Calculated properties

Compound & Space group & Case & Theory & Remark & Result & experimental value \\
\hline
FeCrAsO5 & C2/c & - & PBE+U & - & length of lattice vector a 7.951 Å; unit cell dimension b 7.954 Å; c lattice constant 7.355 Å; angle β between the conventional lattice vectors a and c 121.8 deg & - \\
Al2 B1 In1 N4 & P3m1, #156 & - & revTPSS & - & hole effective mass mh* harmonically averaged over directions 0.632 m₀ & - \\
Ba2 Hf1 O6 Zr1 & P4/mmm, #123 & - & r2SCAN & - & electron band mass 0.52 m₀ & - \\
Ag11 Cu1 Sn4 & Amm2, #38 & +2.4% (001) biaxial strain, out-of-plane dimension fixed & PBEsol & - & density of electronic states g(E) within roughly 0.4 eV on either side of the Fermi level 0.270 states/eV per atom; E(ε) − E(0) 13.46 meV per atom; mean in-plane stress σ∥ (positive = tensile) 4.623 GPa & - \\
Pb2MgWO6 & Fm-3m & - & PBEsol & - & volume 13 Å³ per atom & Pb2MgWO6 (Pnma): volume = 12.90 Å³/atom (diffraction) \\
Pt1 Ru2 & P-62m, #189 & - & TPSS & - & E_form 0.1 eV per atom & - \\
Ag & Fm-3m, #225 & - & LDA & - & density of electronic states g(E) within roughly 0.2 eV on either side of the Fermi level 0.256 states/eV per atom; mean Fermi velocity ⟨vF⟩ 14.37 10⁵ m/s; G_Hill 39.65 GPa; Hill-averaged Young's modulus 108.6 GPa; second-order elastic constant C11 167.4 GPa; second-order elastic constant C12 125.1 GPa & shear modulus = 28 GPa (fcc), Young's modulus = 83 GPa (fcc), C11 = 120 GPa (fcc, single crystal, 298 K), C12 = 93 GPa (cubic, single crystal, 298 K, adiabatic) \\
Ga2 Ge2 Te5 & P-3m1, #164 & under biaxial strain of -1.6% in the (0001) plane & rev-vdW-DF2 & - & relative change in the (0001) interplanar spacing 1.724 % & - \\
Nb4 S5 Se3 & P3m1, #156 & - & PBE+D3(BJ) & - & crystal density 5.420 g/cc; ⟨dNN⟩ 2.508 Å; length of lattice vector a 3.345 Å; c lattice constant 24.30 Å; average Nb-site bond length (6 nearest neighbors) 2.515 Å & - \\
Al4 S1 Se2 Te1 & R3m, #160 & - & PBE+D3(BJ) & - & E_form -0.6 eV per atom & - \\
Ca1 La1 Sn6 & P4/mmm, #123 & - & PET-OMAD-S (machine-learned potential) & without LO-TO splitting & ω_max(Γ) 169 cm^-1 & - \\
Hf3 S8 Ti1 & I-42m, #121 & at 6 gigapascals & PBEsol & - & length of lattice vector a 5.999 Å; c lattice constant 12.38 Å; crystal density 6.258 g/cc; ⟨dNN⟩ 2.400 Å; shortest Hf–neighbor distance in the first coordination shell 2.460 Å; distance from hafnium to the furthest atom in its first coordination sphere 2.603 Å & - \\
Hg1 Te6 Zn5 & Cm, #8 & -3% (100) biaxial strain, out-of-plane dimension fixed & PET-MAD-S 1.6+D3(BJ) (machine-learned potential) & - & E(ε) − E(0) 20.09 meV per atom; mean in-plane stress σ∥ (positive = tensile) -3.921 GPa & - \\
Hg1 Se1 Te1 Zn1 & P3m1, #156 & under biaxial strain of +1.5% in the (11-20) plane & PBEsol & - & calculated VBM–CBM gap 0.0 eV & - \\
AlB4N5 & R3m & - & GFN1-xTB (tight binding) & - & second-order elastic constant C33 652.4 GPa; second-order elastic constant C44 172.2 GPa & - \\
Bi1 Cl4 Cu1 & Cmmm, #65 & - & PBE & doubtful & electron band mass 0.50 m₀ & - \\
Bi3Fe2AlO9 & Cmmm & - & PBEsol & - & E_form -1.5 eV per atom & - \\
Li1 Nb1 O6 Rb1 Ta1 & R3, #146 & fixed KLiTaNbO6 cell & LDA & doubtful & electron band mass 2.70 m₀ & - \\
TiSiC2 & R3m & -0.8% uniaxial strain along [0001] & r²SCAN+D3(BJ)-ATM & - & electron band mass 0.80 m₀ & - \\
Co9 Mo1 & P-6m2, #187 & - & PBEsol & - & crystal density 9.512 g/cc; ⟨dNN⟩ 2.440 Å; length of lattice vector a 2.511 Å; c lattice constant 20.02 Å; average Co-site bond length (12 nearest neighbors) 2.483 Å & - \\
Sn2 V1 & Fddd, #70 & uniaxial strain ε = -0.8% along [010] & LDA & - & density of electronic states g(E) within roughly 0.4 eV on either side of the Fermi level 0.683 states/eV per atom & - \\
Al1 Ga5 N5 P1 & P3m1, #156 & [1-100], [11-20] shear strain component = +2.25% & PBEsol & - & ⟨dNN⟩ 1.969 Å; shortest Al–neighbor distance in the first coordination shell 1.897 Å; distance from aluminum to the furthest atom in its first coordination sphere 1.967 Å & - \\
Mo3 S8 W1 & Pmm2, #25 & - & PBE+D3(BJ) & - & hole effective mass mh* harmonically averaged over directions 0.701 m₀ & - \\
zinc-blende SiGe & F-43m & - & PBEsol & - & longitudinal sound speed in the polycrystalline material 6.340 km/s; transverse wave speed cT in a polycrystalline solid 3.801 km/s; Debye temperature ΘD from the average sound velocity 450.6 K & - \\
Li2 Nb1 O6 Ta1 & C2, #5 & under biaxial strain of -0.75% in the (001) plane & r2SCAN & - & volume 12 Å³ per atom & - \\
SiC & Pmm2 & - & GFN1-xTB (tight binding) & - & volume 11 Å³ per atom & SiC (27-layer polytype, R3m): volume = 10.34 Å³/atom (diffraction) \\
La3 O6 Y1 & Pm, #6 & under biaxial strain of -1% in the (001) plane & SevenNet-0 (machine-learned potential) & - & volume 16 Å³ per atom & - \\
hexagonal-diamond Ge & P63/mmc, #194 & - & PBEsol & - & volume 23 Å³ per atom & Ge (Fd-3m): volume = 22.63 Å³/atom (diffraction) \\
Mo1 Se8 Ta1 W2 & P3m1, #156 & under biaxial strain of -3.6% in the (0001) plane & PBE+D3(BJ) & - & relative change in the (0001) interplanar spacing 1.423 % & - \\
CrSe2 & - & sheet, +1% uniaxial strain in its plane, at right angles to a shortest lattice vector & LDA (VWN) & - & net magnetic moment μ 0.7 Bohr magnetons per atom & - \\
Al1 In1 O3 & P63/mmc, #194 & - & r²SCAN+rVV10 & - & electron band mass 0.29 m₀ & - \\
Si2 Ta1 V1 & Pmmm, #47 & - & revPBE & - & calculated VBM–CBM gap 0.0 eV & - \\